1. Y4PtSe3 (I4/mmm), (100) slab: r²SCAN+rVV10 vacuum work function 3.12 eV
2. orthorhombic TbTiO3: r²SCAN mass per unit volume 7.31 g/cm3
3. LiEuAg2P2 (P-3m1): r²SCAN volume 18.4 Å^3/atom
4. HfZr4N5 (I4/m): the RPA on formation and cohesion (on r²SCAN's orbitals) RPA cohesive energy 7.23 eV atom⁻¹
5. Cr8O21 (P-1): HSE06 computed VBM–CBM gap 2.49 eV
6. thallium gallium ditelluride (I4/mcm): HSE06 computed minimum direct energy gap 0.92 eV, bandgap calculated with spin–orbit coupling (SOC) 0.72 eV [measured: band gap 1.2 eV (indirect)]
7. NaCl-type magnesium selenide: the RPA on the bulk modulus (on r²SCAN's orbitals) B_RPA 70 GPa [measured: bulk modulus 62.8 GPa (powder, energy-dispersive X-ray diffraction under pressure)]
8. corundum-type Mg4Nb2O9: r²SCAN mass per unit volume 4.41 g/cm3, energy relative to the most stable decomposition products -15 meV atom⁻¹, atomization energy per atom 6.01 eV atom⁻¹
9. K2WO4 (C2/m): r²SCAN mass per unit volume 4.24 g/cm3, energy relative to the most stable decomposition products -105 meV atom⁻¹, atomization energy per atom 5.38 eV atom⁻¹ [measured: density 4.208 g/cm³ (monoclinic)]
10. RbPrB12 (Fm-3m), interstitial sulfur: r²SCAN (remark: 4f moments left out) single-atom sulfur binding energy in the host -3.86 eV, partial atomic volume of a single added S atom 30.7 Å³, net cell magnetic moment change ΔM for one added S atom 0.00 μB
11. PdRh2Nb4Te12 (C2/m), (20-1) surface: r²SCAN+rVV10 vacuum work function 4.89 eV
12. AgZn2O(BO3) (P21/c), neutral vacant oxygen site, O-rich growth conditions: HSE06 ΔEf 2.20 eV